DFT-LDA gives rock-salt cadmium(II) oxide a volume of 13 Å³/atom. As measured, it has a volume of 12.95 Å³/atom (diffraction). r2SCAN+rVV10 predicts that cubic Al₂Pd in Fm-3m has a volume of 17 Å³/atom. PET-OMat-S (machine-learned potential) gives InGaAlN3 in Cm a volume of 13 Å³/atom. rev-vdW-DF2 gives rhombohedral B₂CSe in R3m a volume of 11 Å³/atom. PBE+D3(BJ) predicts that orthorhombic phosphorus (P) in Cmce has a volume of 18 Å³/atom. Experimentally, it has a volume of 19.03 Å³/atom (293 K, diffraction). GGA-PBE gives NbFeSb in F-43m a volume of 18 Å³/atom. r2SCAN+D3(BJ) predicts that monoclinic Mo₃Se₈Ta in Cm has a volume of 21 Å³/atom. GGA-PBEsol gives hexagonal Ag₃AsCa₃P₂ in P-62m a volume of 20 Å³/atom.